Calculations on ZnSiAs2 (zinc silicon diarsenide) (#33) with a calculation of effective masses (r²SCAN on HSE06's structure, without spin-orbit coupling) yield a splitting between the spin-up and spin-down valence band maxima of 0.00 eV and a r2SCAN mean effective mass m* of the heavier carrier type of 0.42 m0.
Calculations on Zr2PbH (#140) with DFT-PBEsol yield an electron-phonon resistivity at 300 K along the direction of highest conductivity of 28.34 μΩ cm, a maximum-to-minimum directional resistivity ratio of 3.22, an electron-phonon resistivity at 77 K in the Ziman approximation of 9.51 μΩ cm, a temperature coefficient of the phonon-limited resistivity at 300 K of 0.36 % per K, a Drude relaxation time at 300 K of 8.2 fs and a ħω_p (PBEsol) of 3.38 eV.
With r²SCAN+rVV10, we obtain for zinc-blende magnesium selenide an average volume per atom of 26 Å3/atom.
With HSE06 with spin-orbit coupling, we obtain for TaSbBrF7 (#1) a CB-edge spin splitting Δc from HSE06 of 206 meV, an Eg (HSE06+SOC) of 4.74 eV, a VBM spin splitting (HSE06) of 176 meV, an offset of the smallest direct gap above the band gap from the HSE06 hybrid functional with spin-orbit interaction of 0.01 eV and a valley splitting at the valence band maximum (HSE06) of 176 meV.
With DFT-HSE06, we obtain for Na5VS4Cl2 (#38) a calculated min. direct gap of 2.44 eV.
With DFT-r2SCAN, we obtain for CaBr2 (calcium dibromide) (#62) a ΔHf of -2.2 eV per atom. Experiment gives CaBr2 (Pnnm) a formation enthalpy of -682.8 kJ/mol.
With DFT-r2SCAN, we obtain for La6YTh (Fm-3m) an average volume per atom of 36 Å3/atom.
With DFT-r2SCAN, we obtain for SrCu2SiSe4 (#23) an electron density-of-states effective mass of 0.396 m0, an electron effective mass in the lightest direction of 0.318 m0, a heaviest principal electron mass of 0.528 m0, an interband spacing to the next-higher band at the electron band edge of 1.38 eV, a hole density-of-states effective mass of 0.44 m0 and a hole effective mass in the lightest direction of 0.301 m0.
Calculations on HfCo2B2 (#139) with phonons alone in PBEsol, at 300 K yield an electronic mean free path ℓ at T = 300 K of 12.9 nm.
With PBEsol, on the structure from r²SCAN+rVV10, we obtain for Sr2SnSe3 (#44) a PBEsol high-frequency dielectric constant of 8.
With r²SCAN+rVV10, we obtain for NaAg2SbTe4 (#123) an average volume per atom of 27 Å3/atom.
Calculations on Fe2GeO4 (iron(II) orthogermanate) (#227) with r²SCAN+U yield a highest magnetic moment on any atom of 3.48 μB, a saturation magnetisation μ_0M_s of 0.00 T and an energy of the lowest non-ferromagnetic order relative to the ferromagnetic state of -2 meV per magnetic atom. As measured, it has an ordered moment of 4.05 μB (for Fe, 1.8 K, neutron powder diffraction).
With DFT-r2SCAN, we obtain for Li3IrH (#187) a ΔHf of -0.1 eV per atom.
Calculations on CaGa4 (I4/mmm) with DFT-r2SCAN yield a chroma in the L*a*b* color space of 2, a L* colour parameter of 82, a CIE b* of -2, a lowest plasma energy ħω_p over all polarisations of 2.93 eV, a −ε′/ε″ (555 nm) of 0.00 and a R(555 nm) of 61 %.
With DFT-HSE06, we obtain for antiferroelectric sodium cyanide an electronic dielectric constant of 2.14, a lowest optical phonon frequency at Γ of -28 cm^-1 and a max. Gamma-point phonon frequency (incl. LO/TO splitting) of 2195 cm^-1.
Calculations on SrBe2Br6 (#12) with DFT-r2SCAN yield an electronic dielectric constant of 3.07, a lowest optic-mode frequency ω_opt,min of 37 cm^-1, a max. Gamma-point phonon frequency (incl. LO/TO splitting) of 573 cm^-1 and a combined spectral width of the hyperbolic regions of 174 cm^-1.
Calculations on SrIr2Ge2 (#139) (element: Ge) with PBEsol, harmonic yield a lowest Γ-point optical phonon frequency (PBEsol, negative if imaginary) of 118 cm^-1, a highest zone-centre vibrational frequency in PBEsol neglecting LO–TO splitting of 252 cm^-1, a PBEsol-calculated frequency of the lowest-lying cell-doubling phonon (negative for an unstable mode) of 59 cm^-1, a most negative imaginary-mode wavenumber calculated with the PBEsol functional (0 if none) of 0 cm^-1, a PBEsol highest phonon frequency ω_max of 252 cm^-1 and an average phonon wavenumber in GGA-PBEsol of 157 cm^-1.
With an independent-particle absorption spectrum (r²SCAN+rVV10, shifted to HSE06's gap), we obtain for Li4MoO5 (#9) (gap: HSE06, wavelength: 1550, thickness: 500) a νd of 18.6.
Calculations on Zr(OH)2F2·5H2O (P-1) with r²SCAN+rVV10 yield a ΔHf of -1.6 eV per atom.
With rev-vdW-DF2, we obtain for HfTe3 (hafnium tritelluride) (#63) a calculated VBM–CBM gap of 0.0 eV.
With DFT-r2SCAN, we obtain for SrHf2TaS6 (#12) an average volume per atom of 24 Å3/atom.
Calculations on Cs2TlSbI6 (#12) with r²SCAN+rVV10, averaged at 300 K yield an average hole effective mass of 0.17 m0.
Calculations on NaLi3SiO4 (#87) with DFT-r2SCAN yield a total magnetic moment per atom of 0.0 μB/atom.
With DFT-r2SCAN, we obtain for MgPdSn (#129) a total solar absorptance of a smooth, flat surface of 33 %, a −ε′/ε″ (633 nm) of 1.22, a R(633 nm) of 68 %, a T_vis (daylight, 10 nm thick film) of 53 %, a polarization contrast in reflectance at 633 nm of 11 points and an intermediate-to-maximum principal plasma frequency ratio of 1.